Calculated properties

With r²SCAN+D3(BJ), we obtain for MoS₃SeW (Cm, #8) (applied [001]–[010] shear of +4.5%) a strain energy per atom of 10.29 meV atom⁻¹ and a τ_shear of 3.930 GPa.
Calculations on LaLuRu₆Sn₄ (P6/mmm, #191) (P = 3 GPa) with r2SCAN yield a spin polarisation of the electronic states near the Fermi level of -25.07 % and a largest local magnetic moment (spin contribution) of 0.617 μ_B.
Calculations on InGa2Sb3 (I-4m2) (+2.4% biaxial strain in the (100) plane) with r2SCAN yield a unit-cell parameter c of 19.25 angstrom, a mass per unit volume of 5.354 g cm⁻³, a mean nearest-neighbour (NN) spacing of 2.720 angstrom, a minimum first-shell coordination distance d_min of Ga of 2.690 angstrom, a longest Ga–neighbour distance in the first coordination sphere of 2.729 angstrom and a perpendicular strain ε⊥ along the (100) normal of -1.202 %.
With Stillinger-Weber (force field), we obtain for CdS₂Zn (P3m1, #156) (+4.5% (112̄0) biaxial strain, out-of-plane dimension fixed) a strain energy per atom of 43.55 meV atom⁻¹ and a mean in-plane stress σ∥ (positive = tensile) of 6.389 GPa.
With PBE, we obtain for S₂Se₃Zn₅ (I4̄m2, #119) a ΔHf of -0.74 eV/atom.
With r2SCAN, we obtain for 2H-silicon (-2.25% (0001) biaxial strain, out-of-plane dimension fixed) (remark: without LO-TO splitting) an ω_max(Γ) of 538 cm-1. Experiment gives unstrained Si (4-layer polytype, P63/mmc) a highest zone-centre phonon of 516 cm⁻¹ (powder, Raman at room temperature).
With RPBE, we obtain for Br₆Cs₂HfV (P3̄m1, #164) (remark: doubtful) a ΔHf of -1.54 eV/atom.
Calculations on Pb₄Se₄SnTe (R3m, #160) (biaxially strained by -2.25% in the (0001) plane) with rev-vdW-DF2 yield a strain energy per atom of 6.771 meV atom⁻¹ and a mean in-plane stress σ∥ (positive = tensile) of -1.620 GPa.
With PBEsol, we obtain for C₂NbTa (P6̄m2, #187) an electronic DOS in a window of about ±0.2 eV centered on the Fermi energy of 0.790 states/eV per atom and a Fermi-surface average of vF of 3.477 10⁵ m/s.
Calculations on Pb₅Si₂Sn (Cm, #8) with PBEsol yield a computed energy band gap of 0.00 eV.
Calculations on alpha-sodium iridate with PBE yield an electronic DOS in a window of about ±0.4 eV centered on the Fermi energy of 0.470 states/eV per atom, a spin polarisation of the electronic states near the Fermi level of -43.48 % and a largest local magnetic moment (spin contribution) of 0.590 μ_B. In the lab, it shows an ordered moment of 0.22 μB (for Ir, at a low temperature, by neutron diffraction, on a single crystal).
With CHGNet 0.3.0 (machine-learned potential), we obtain for thortveitite-type magnesium pyroarsenate (C2/m, #12) (-1.6% uniaxial deformation along [100]) a strain energy per atom of 0.905 meV atom⁻¹ and a σ_uniaxial (tensile > 0) of -1.643 GPa.